formula	symmetry	functional	remark	volume per atom [Å^3/atom]	experimental value
CdTe (cadmium(II) telluride)	-	HSE06+D3	-	33.5	volume = 34.01 Å³/atom (diffraction)
LaAl	Cmcm	vdW-DF-cx	-	25.7	-
Sb2O5 (diantimony pentoxide)	C2/c	vdW-DF3-opt2	-	11.8	volume = 11.37 Å³/atom (diffraction)
zircon-type bismuth orthovanadate	-	r²SCAN+D3	-	14.2	volume = 14.63 Å³/atom (diffraction)
β-yttrium trifluoride	-	vdW-DF-cx	-	11.9	volume = 11.96 Å³/atom (diffraction)
CsCl-type CoTi	-	r²SCAN0	-	13.8	-
AgAsSe2	R-3m	vdW-DF3-opt2	-	21.3	volume = 22.54 Å³/atom (diffraction)
kagome Sn2Fe3	-	BLYP	-	17.4	-
spinel CdEr2S4	-	OFR2	-	24.2	volume = 24.42 Å³/atom (diffraction)
CdCl2-type NiI2	R-3m	HSE06	-	33.8	-
alpha-tin(II) sulfide	Pnma	r²SCANh	-	25.5	volume = 24.19 Å³/atom (diffraction)
AgTe	Pnma	BLYP	it relaxed far from the starting structure	34.3	volume = 25.74 Å³/atom (diffraction)
zinc aluminate spinel	Fd-3m	LDA	-	9.2	volume = 9.44 Å³/atom (diffraction)
LaSbS2Br2	P2_1/c	AM05	-	28.8	volume = 28.48 Å³/atom (diffraction)
GaVNi2	Fm-3m	vdW-DF2	-	13.1	volume = 12.23 Å³/atom (diffraction)
Tl6SI4	P4/mnc	revPBE	it relaxed far from the starting structure	48.4	volume = 36.69 Å³/atom (293 K, diffraction)